Benchmark for C8H7BrO2 (P-1)

Volume
- calculated, r2SCAN+D3(BJ): 10.41 Å³/atom
- calculated, HSE06+D3: 10.82 Å³/atom
- calculated, rVV10: 10.37 Å³/atom
- calculated, PET-OMAD-S+D3(BJ) (machine-learned potential): 10.02 Å³/atom
- calculated, PET-OMat-S+D3(BJ) (machine-learned potential): 10.42 Å³/atom
- calculated, r2SCAN+D3(BJ)-ATM: 10.54 Å³/atom
- calculated, r2SCAN+D4: 10.53 Å³/atom
- calculated, HSE06+D3(BJ): 10.72 Å³/atom
- experiment: 10.70 Å³/atom (173 K, diffraction)